Computed values

| Compound | Symmetry | Case | Theory | Result | observed |
|---|---|---|---|---|---|
| Be₂BaAs₂ | #139 | - | MACE-MPA-0 (machine-learned potential) | formation energy -0.62 eV/atom | - |
| SnIn₂Te | #122 | - | hybrid DFT (HSE06) | calculated smallest direct gap 0.249 eV | - |
| PtWZr₆ | #139 | - | GAM | calculated band gap 0.00 eV | - |
| Co₂RuNb | #123 | - | PET-OMat-S (machine-learned potential) | volume 13.0 Å³/atom | - |
| Ni₅Si | #65 | - | PET-OMat-S (machine-learned potential) | highest zone-centre vibration of the computed cell 327.0 cm⁻¹ | - |
| RhSrGeSi₂ | #107 | - | DFT-PBEsol | resistivity times mean free path, ρλ (in the basal plane) 18.62 10⁻¹⁶ Ω m²; resistivity times mean free path, ρλ (along c) 15.25 10⁻¹⁶ Ω m²; Poisson's ratio (Hill average) 0.312; longitudinal speed of sound in a polycrystal 5.259 km/s; transverse speed of sound in a polycrystal 2.750 km/s; elastic Debye temperature 347.2 K | - |
| YScZn2Ga2 | P-3m1 | - | PET-OMAD-S (machine-learned potential) | lowest optical phonon at the zone centre (negative if imaginary) -68.68 cm⁻¹ | - |
| InAg | #38 | - | SevenNet-l3i5 (machine-learned potential) | volume 22.9 Å³/atom | - |
| Bi₂Sn₂STe₄ | #164 | - | DFT (LDA) | bulk modulus 43 GPa | - |
| Al₂In₃AsSb₄ | #160 | ε_biax = -1.5% in the (0001) plane | BEEF-vdW | lowest optical phonon at the zone centre (negative if imaginary) 25.23 cm⁻¹ | - |
| SnAu | #225 | - | hybrid DFT (HSE06) | volume 23.2 Å³/atom | SnAu (P63/mmc): volume 22.35 Å³/atom (diffraction) |
| Al₂ScN₃ | #119 | under an applied pressure of 5 GPa | hybrid DFT (HSE06) | calculated band gap 3.63 eV | - |
| In6As5N | P31m | -1% biaxial strain in the (10-10) plane | DFT-PBEsol | calculated band gap 0.00 eV | - |
| Al₃Ga₅N₈ | #156 | - | r²SCAN+rVV10 | formation energy -1.07 eV/atom | - |
| SnScAl₂ | #123 | - | PET-OMat-S (machine-learned potential) | formation energy -0.34 eV/atom | - |
| InMo₃ | #223 | - | DFT-PBEsol | lowest optical phonon at the zone centre (negative if imaginary) 98.11 cm⁻¹ | - |
| CuPdAs | P4/nmm | - | DFT-PBEsol | lowest optical phonon at the zone centre (negative if imaginary) 52.85 cm⁻¹ | - |
| CdSrBaAs₂ | #36 | - | hybrid DFT (HSE06) | lattice constant a 4.545 Å; lattice constant b 17.63 Å; lattice constant c 7.652 Å; density 5.278 g/cm³; mean distance to the nearest neighbour 2.930 Å; shortest distance from Sr to its first shell of neighbours 3.074 Å | - |
| SrAu2Zn2 | Fmmm | - | DFT (r2SCAN) | lattice constant a 6.014 Å; lattice constant b 6.044 Å; lattice constant c 11.73 Å; density 9.536 g/cm³; mean distance to the nearest neighbour 2.761 Å; mean distance from Au to its 5 nearest neighbours 2.660 Å | - |
| LiAsCO | #63 | - | r²SCAN+D3(BJ) | hole mass (harmonic mean over directions) 0.739 m_e; shear modulus (Hill average) 8.45 GPa; Young's modulus (Hill average) 22.79 GPa; Poisson's ratio (Hill average) 0.348 | - |
| Hf3ZrMo6Cr2 | R3m | - | hybrid DFT (HSE06) | formation energy 0.08 eV/atom | - |
| GaGeO₃ | #162 | - | DFT (LDA) | elastic Debye temperature 501.7 K | - |
| Ga₅As₄Sb | #44 | at the lattice parameters of Al₅As₄Sb | HISS | calculated band gap 1.27 eV | - |
| PdNb₂Si₂ | #71 | under uniaxial strain of +1.5% in the [100] direction | DFT (LDA) | volume 14.8 Å³/atom | - |